When a sheet of monoclinic ordered SnS$_{1.2}$Se$_{0.8}$ in C2/m, No. 12 (number of layers: 2) is calculated with DFT (LDA), the calculated VBM–CBM gap is 0.88 eV. In experiments on bulk SnS1.2Se0.8 (alloy, P-3m1), the optical gap is 1.71 eV (300 K, piezoreflectance).